DFT results

formula	space group	system	experiment	method	remark	cell volume per atom [Å³ per atom]
tetragonal CdHgSe2	I-42d, #122	-	-	DFT-HSE06	-	29
tetragonal Pd3FeCu2	P4/mmm, #123	-	-	HSEsol	-	13
Zr3Ta2AlC2	P3m1	-	-	SCAN	-	16
MgCdSTe	P3m1	-	-	vdW-DF3-opt2	-	29
tetragonal MgS (magnesium monosulfide)	P42/mnm, #136	-2% (110) biaxial strain	unstrained MgS (Fm-3m): volume 17.61 Å³/atom (diffraction)	DFT-PBEsol	-	23
tetragonal Sc4AgAl3	I4/mmm, #139	-	-	DFT-r2SCAN	-	20
tetragonal MgLaSn2	P4/mmm, #123	-	-	DFT-r2SCAN	-	27
PbMn2O6	P-31m	-	-	SevenNet-l3i5 (machine-learned potential)	not the ground state	11
monoclinic WP4	C2/m, #12	-	-	vdW-DF3-opt1	-	16
BaSrFe2C6	Fm-3m	-	-	DFT-r2SCAN	doubtful	13
In2NP	Pmc21	-	-	MACE-MPA-0 (machine-learned potential)	-	20
sphalerite-type cadmium(II) telluride	-	-	volume 34.01 Å³/atom (diffraction)	DFT-PBEsol	-	34
rutile SnO2	P42/mnm	+3.6% biaxial strain in the (110) plane	unstrained SnO2 (P42/mnm): volume 11.92 Å³/atom (diffraction)	rigid-ion Morse (force field)	-	13
Mo2SiGe3	Cm	-	-	DFT-r2SCAN	-	15
orthorhombic GeZr3C3Sn	Pmm2, #25	-	-	r²SCAN+rVV10	-	19
SnGe4C	I-4m2	at 2 GPa	-	SOGGA	-	20